Calculated properties

## cubic Laves phase ZrNi2
PBE results
lattice parameter a: 6.970 angstrom
crystal density: 8.184 g/cm^3
average distance from each atom to its closest neighbor: 2.606 angstrom
expt.: a = 6.915 Å (diffraction)